DFT results

At the r2SCAN meta-GGA level, RbLaSeTe (R3m) shows a theoretical minimum direct energy gap of 2.578 eV.
According to HSE06 hybrid DFT, digallium pentatelluride (I4/m) has a theoretical minimum direct energy gap of 1.698 eV. Experiment gives Ga2Te5 (I4/m) a smallest direct gap of 1.36 eV (film, optical absorption corrected for scattering).
At the HSE06 hybrid DFT level, Ba2AgAuO4 (C2/m) (using the Sr2AgAuO4 cell parameters) shows a theoretical minimum direct energy gap of 2.942 eV.
At the HSE06+D3 level, TeBr3 (Cm) (at 0.5 GPa) shows a theoretical minimum direct energy gap of 2.932 eV.